Computed values

Within DFT-r2SCAN, Mg3HgZn4Se8 (space group P3m1) is found to have a mean atomic volume of 24.9 Å^3/atom.
Within PET-MAD-S 1.6 (machine-learned potential), TaGeNi12Ga2 (space group I4/mmm) is found to have a mean atomic volume of 11.3 Å^3/atom.
C2H7N3S2 (space group P-1) (pressurized to 2 GPa) was studied in r2SCAN+D3(BJ), where its mean atomic volume equals 8.9 Å^3/atom.
face-centered cubic iridium (-3% (110) biaxial strain) was studied in MS2, where its mean atomic volume equals 13.4 Å^3/atom. Experimentally, unstrained Ir (Fm-3m) has a volume of 14.15 Å³/atom (diffraction).
Within DFT-PBEsol, HgZn3S3Te (space group R3m) (-0.8% biaxial strain in the (0001) plane) is found to have a mean atomic volume of 22.3 Å^3/atom.
Li2CdSi (space group Fm-3m) was studied in DFT-r2SCAN, where its mean atomic volume equals 15.8 Å^3/atom.
Na3ClBr2 (space group P-3m1) was studied in SCAN, where its mean atomic volume equals 24.5 Å^3/atom.
Within r2SCAN+D3(BJ), C5H5FAtN (space group P2_1/m) is found to have a mean atomic volume of 14.1 Å^3/atom.